Simulation summary

Task: estimate the PBEsol result for a nitrogen atom occupying an oxygen lattice site (next to 2 Zr) in tetragonal Ba2ZrSnO6 [P4/mmm, no. 123] (1/24 substitution).
Answer: lattice constant a 4.184 Å, lattice constant c 8.292 Å, mean distance from the doped site to its 2 nearest neighbours 2.134 Å and change in volume per atom 0.599 %

Q: What does r²SCAN give for marcasite iron ditelluride [Pnnm, no. 58]?
A: The lattice constant a is 5.242 Å, the lattice constant b is 6.242 Å and the lattice constant c is 3.877 Å.
In the lab, it shows a = 5.26 Å (ε, oP6, on the paper's own axes).

Q: What does PBEsol give for a germanium atom occupying an aluminum lattice site (site 1 of 2) in trigonal GaAl2BSb4 [P3m1, no. 156] (1/8 substitution)?
A: The lattice constant a is 4.172 Å, the lattice constant c is 13.94 Å, the mean distance from the doped site to its 4 nearest neighbours is 2.665 Å and the change in volume per atom is 0.247 %.

Task: estimate the PBEsol result for tetragonal TaTiC2 [P4/mmm, no. 123].
Answer: lattice constant a 3.101 Å, lattice constant c 4.360 Å, density 10.01 g/cm³, mean distance to the nearest neighbour 2.180 Å and shortest distance between two atoms 2.180 Å

Q: What does PBE give for NaLiNb2O6 [R3]?
A: The lattice constant a is 5.393 Å, the lattice constant c is 14.00 Å, the density is 4.402 g/cm³, the mean distance to the nearest neighbour is 1.960 Å and the mean distance from Nb to its 3 nearest neighbours is 1.885 Å.

Q: What does PBE give for Bi substituting for Cd in Pb2CdS2Se [P3m1] (1 in 4)?
A: The lattice constant a is 4.192 Å, the lattice constant c is 10.34 Å, the mean distance from the doped site to its 6 nearest neighbours is 2.919 Å and the change in volume per atom is 1.981 %.

Task: estimate the PBEsol result for monoclinic lead sulfite [P2_1/m, no. 11].
Answer: lattice constant a 4.474 Å, lattice constant b 5.319 Å, lattice constant c 6.316 Å, density 6.600 g/cm³, mean distance to the nearest neighbour 1.748 Å and β of the conventional cell 105.9 °
Measurements on PbSO3 (P21/m) find a = 4.542, b = 5.333, c = 6.413 Å (single crystal, X-ray diffraction, on the paper's own axes) and a density of 6.44 g/cm³ (scotlandite, monoclinic, calculated from X-ray cell).

Q: What does PBEsol give for orthorhombic Mg2Bi [Amm2, no. 38]?
A: The lattice constant a is 4.942 Å, the lattice constant b is 3.528 Å, the lattice constant c is 17.31 Å, the density is 5.668 g/cm³, the mean distance to the nearest neighbour is 3.132 Å and the shortest distance between two atoms is 3.085 Å.

Q: What does PBEsol give for Nb substituting for Ti in Sr3ZrTi2O9 [P-3] (1 in 6)?
A: The lattice constant a is 5.626 Å, the lattice constant c is 6.908 Å, the mean distance from the doped site to its 6 nearest neighbours is 1.972 Å and the change in volume per atom is 1.187 %.

Task: estimate the r²SCAN result for cubic FeCo3 [Pm-3m, no. 221].
Answer: lattice constant a 3.535 Å, density 8.743 g/cm³, mean distance to the nearest neighbour 2.500 Å and shortest distance between two atoms 2.500 Å

Q: What does PBE give for a sodium atom occupying a magnesium lattice site (site 1 of 4) in orthorhombic Mg4GeSiO8 [Ima2, no. 46] (1/8 substitution)?
A: The lattice constant a is 5.900 Å, the lattice constant b is 8.437 Å, the lattice constant c is 11.76 Å, the mean distance from the doped site to its 6 nearest neighbours is 2.222 Å and the change in volume per atom is 2.013 %.

Task: estimate the PBE result for a manganese atom occupying a lithium lattice site in ferroelectric lithium niobate (dopant: Mn, 25%).
Answer: lattice constant a 5.235 Å, lattice constant c 14.04 Å, mean distance from the doped site to its 6 nearest neighbours 2.211 Å and change in volume per atom 1.991 %

Task: estimate the PBE result for an iron atom occupying an iridium lattice site in rutile iridium oxide (1/8 substitution).
Answer: lattice constant a 4.518 Å, lattice constant c 3.153 Å, mean distance from the doped site to its 6 nearest neighbours 1.936 Å and change in volume per atom -2.103 %

Task: estimate the PBE+D3(BJ) result for monoclinic ordered SnS1.5Se0.5 [Pm, no. 6].
Answer: lattice constant a 6.418 Å, lattice constant b 3.711 Å, lattice constant c 11.79 Å, density 4.880 g/cm³, mean distance to the nearest neighbour 2.607 Å and β of the conventional cell 90.36 °

Q: What does PBEsol give for a tantalum atom occupying a tungsten lattice site in alpha-tungsten disilicide (doped at 1 in 9, biaxially strained by -0.5% in the (001) plane)?
A: The lattice constant a is 3.188 Å, the lattice constant c is 7.874 Å, the mean distance from the doped site to its 10 nearest neighbours is 2.619 Å and the change in volume per atom is 0.525 %.

Task: estimate the PBEsol result for Nb substituting for W in a sheet of WSeTe (1 in 12).
Answer: lattice constant a 3.392 Å, height between the outermost atoms 3.523 Å, mean distance from the doped site to its 6 nearest neighbours 2.663 Å and change in area per atom 0.601 %

Task: estimate the PBE result for a bromine atom occupying a selenium lattice site in trigonal SnGe2SeTe2 [P3m1, no. 156] (1/4 substitution).
Answer: lattice constant a 4.261 Å, lattice constant c 11.05 Å, mean distance from the doped site to its 6 nearest neighbours 3.150 Å and change in volume per atom 1.819 %

Task: estimate the r²SCAN result for rhombohedral ordered HgS0.5Te0.5 [R3m, no. 160].
Answer: lattice constant a 4.428 Å and lattice constant c 21.75 Å

Task: estimate the r²SCAN result for Pt substituting for Pd in SrPd2Ge2 [I4/mmm] (1 in 10).
Answer: lattice constant a 4.395 Å, lattice constant c 10.32 Å, mean distance from the doped site to its 4 nearest neighbours 2.510 Å and change in volume per atom 0.104 %

Task: estimate the PBEsol result for a niobium atom occupying a titanium lattice site in a sheet of CdTiCl6 (1/4 substitution).
Answer: lattice constant a 6.481 Å, height between the outermost atoms 2.828 Å, mean distance from the doped site to its 6 nearest neighbours 2.390 Å and change in area per atom 1.564 %

Task: estimate the PBEsol result for a boron atom occupying a carbon lattice site (next to 4 Mo and 2 W) in orthorhombic ordered W0.5Mo0.5C [Pmm2, no. 25] (dopant: B, 25%).
Answer: lattice constant a 2.850 Å, lattice constant b 2.907 Å, lattice constant c 5.039 Å, mean distance from the doped site to its 6 nearest neighbours 2.208 Å and change in volume per atom 2.171 %

Task: estimate the PBE result for a two-dimensional structure of tin monosulfide.
Answer: lattice constant a 4.090 Å, lattice constant b 4.275 Å, mean distance to the nearest neighbour 2.588 Å, height between the outermost atoms 2.852 Å and mean distance from Sn to its 3 nearest neighbours 2.700 Å

Task: estimate the PBE result for CrN [I4/mmm].
Answer: lattice constant a 2.931 Å and lattice constant c 4.120 Å

Task: estimate the PBEsol result for a boron atom occupying a silicon lattice site in orthorhombic titanium orthosilicate [Cmmm, no. 65] (1/4 substitution).
Answer: lattice constant a 6.250 Å, lattice constant b 6.375 Å, lattice constant c 2.801 Å, mean distance from the doped site to its 6 nearest neighbours 2.026 Å and change in volume per atom 2.017 %